Calculated properties

crystal & symmetry & case & theory & remark & formation energy [eV/atom] & measured \\
\hline
WC-type NbN & - & - & r²SCAN+rVV10 & - & -1.41 & NbN (phase not stated): formation enthalpy = -56.2 kcal/mol (298 K) \\
HfSiO4 & I41/amd & - & LAK & - & -3.55 & formation enthalpy = -2050 kJ/mol, or -3.542 eV/atom (powder, 298 K, drop solution calorimetry) \\
Cu$_2$HfP$_2$ & P$\bar{3}$m1 & - & SevenNet-0 (machine-learned potential) & - & -0.63 & - \\
Sn$_4$S$_5$Se$_2$Te & Cm & - & PBE & - & -0.31 & - \\
TiAsI & P3m1 & sheet, 1 layer & PET-OMat-S (machine-learned potential) & doubtful: it includes the strain energy of another functional's geometry & -0.58 & - \\
Al3GaH12 & R-3m & - & PET-OMat-S (machine-learned potential) & - & 0.04 & - \\
ferroelectric LiNbO$_3$ & R3c & - & PBE & doubtful: it includes the strain energy of another functional's geometry & -2.55 & formation enthalpy = -1338 kJ/mol, or -2.774 eV/atom \\
Cd$_2$AsCl & P3m1 & - & PBE & doubtful: it includes the strain energy of another functional's geometry & -0.39 & - \\